Na2CN2 (C2/m), (100) surface plane, 9.5-Å-thick slab by DFT (LDA) => calculated band-gap energy 2.25 eV
Cu2Al (P-3m1), (10-10) surface, 10.7 Å film by hybrid DFT (HSE06) => calculated band-gap energy 0.00 eV
LaCoGe3 (I4mm), (100) surface plane, 8.6-Å-thick slab by DFT-PBEsol => calculated band-gap energy 0.00 eV [experimental value: bulk LaCoGe3 (I4mm): band gap = 0 eV (a metal, no gap)]
Al5P2As2Sb (R3m) by HSE12 => calculated band-gap energy 1.16 eV
MoWGe2Si2 (Amm2) by HSEsol => calculated band-gap energy 0.00 eV
HfZrS2Te2 (Cm), 2D form, 2-layer-thick film by rVV10 => calculated band-gap energy 0.00 eV
Li2NbF6 (P-31m), (10-10) surface plane, 12.8-Å-thick slab by hybrid DFT (HSE06) => calculated band-gap energy 0.00 eV
Ni3Sb (I4/mmm) by DFT (LDA) => calculated band-gap energy 0.00 eV
Co3NiSiGe (Pmn21), (100) surface, 7.4 Å film by hybrid DFT (HSE06) => calculated band-gap energy 0.00 eV
Y8IrZn2 (C2/m), (110) surface plane, 9.6-Å-thick slab by HSE12s => calculated band-gap energy 0.00 eV
LaAu2Zn2 (I4/mmm) by DFT-PBEsol => calculated band-gap energy 0.00 eV
V14PdIr (Pm-3m) by optB88-vdW => calculated band-gap energy 0.00 eV
BaI4 (P-1), (100) surface, 23.0 Å film by optB88-vdW => calculated band-gap energy 1.53 eV
Ba3IrC3N3 (P63/m) by DFT (LDA) => calculated band-gap energy 0.79 eV
HfSSe (Cm) by B3PW91 => calculated band-gap energy 1.73 eV
Zr2Pt2Ga (C2/c), (010) surface plane, 11.2-Å-thick slab by hybrid DFT (HSE06) => calculated band-gap energy 0.00 eV